r²SCAN predicts that Sr2H3I (space group P-3m1) (+2% uniaxial strain along [1-100]) has a calculated VBM–CBM gap of 2.6 eV.
GGA-PBE predicts that PbSi2Ge3 (space group Cm) (+2.25% biaxial strain in the (100) plane) has a calculated VBM–CBM gap of 0.0 eV.
vdW-DF gives W3ZrC4 (space group R-3m) a calculated VBM–CBM gap of 0.0 eV.
Experimentally, NiMnY2O6 (P21/c) has an optical gap of 1.68 eV (assuming direct allowed transitions, at an unstated temperature, from a Tauc plot of absorption, on a polycrystal with some impurity phases). GGA-PBEsol predicts that NiMnY2O6 (space group P-6m2) has a calculated VBM–CBM gap of 0.0 eV.
GGA-PBE gives La2LuScO6 (space group Pm) a calculated VBM–CBM gap of 3.5 eV.
GGA-PBE gives dibarium silicide (space group Fm-3m) (+0.75% biaxial strain in the (001) plane) a calculated VBM–CBM gap of 0.0 eV.
AM05 predicts that InAl3P4 (space group Amm2) (+2.25% uniaxial strain along [100]) has a calculated VBM–CBM gap of 1.5 eV.
GGA-PBEsol gives Cu2Ni2Ru (space group C2/m) (-3% biaxial strain in the (100) plane) a calculated VBM–CBM gap of 0.0 eV.